Formula	Space group	Method	Calculated energy band gap [eV]	experimental value
rhombohedral Na$_{3}$TlLa$_{4}$Se$_{8}$	R$\bar{3}$m	r2SCAN+rVV10	1.49	-
orthorhombic Ti$_{3}$SnO$_{8}$	Pmma	r2SCAN+U	2.61	-
CsGaSb₄Si₂Se₁₂	I-42d, no. 122	r2SCAN+rVV10	2.43	-
Al2SiO2N2	P4122	HSE06 hybrid DFT	5.37	Al2SiO2N2 (beta-sialon, P63/m): band gap = 5.0 eV (ceramic)
beta-GaGeTe	-	HSE06 hybrid DFT	0.88	-
CsTaTeO6	Imma	HSE06 hybrid DFT	4.06	-
tetragonal Na$_{2}$Mg$_{2}$OS$_{2}$	I4/mmm	HSE06 hybrid DFT	4.45	-
Al2AsP	Pna21	r2SCAN+rVV10	2.16	-
monoclinic Bi$_{2}$S	P2/m	r2SCAN+rVV10	0.00	-
monoclinic LiCu$_{3}$Ti$_{2}$O$_{6}$	C2/m	HSE06 hybrid DFT	2.61	-
monoclinic BPH	Cm	an optimally tuned hybrid	3.32	-
rhombohedral BeB$_{2}$O$_{4}$	R$\bar{3}$	HSE06 hybrid DFT	9.66	-
SnSbF5	Cc	r2SCAN meta-GGA	4.11	-
GdAg7ZnSn3Te4Se8	P1	HSE06 hybrid DFT	0.81	-
triclinic K$_{19}$InSn(CN$_{2}$)$_{11}$	P1	r2SCAN+rVV10	3.02	-
KGa11O17	P63/mmc	HSE06 hybrid DFT	4.35	-
rhombohedral In$_{3}$Te$_{4}$	R$\bar{3}$m	r2SCAN+rVV10	0.00	-
orthorhombic Ba$_{2}$InSbTe$_{2}$	Pnma	HSE06 hybrid DFT	0.91	-
orthorhombic Li$_{2}$MgCl$_{4}$	Cmmm	HSE06 hybrid DFT	7.35	-
hexagonal YAg$_{3}$Si$_{2}$O$_{7}$	P6$_{3}$/m	DD-r2SCANH with spin-orbit coupling	4.17	-
cubic K$_{3}$BiS$_{4}$	I$\bar{4}$3m	HSE06 hybrid DFT	2.16	-
monoclinic Cs$_{2}$GaAlTe$_{4}$	C2	HSEsol	2.42	-
Rb3Na(TeO3)2	P-3	HSE06 hybrid DFT	4.79	-
Sr4Ca6(O2)(PO4)6	P-1	HSE06 hybrid DFT	4.98	-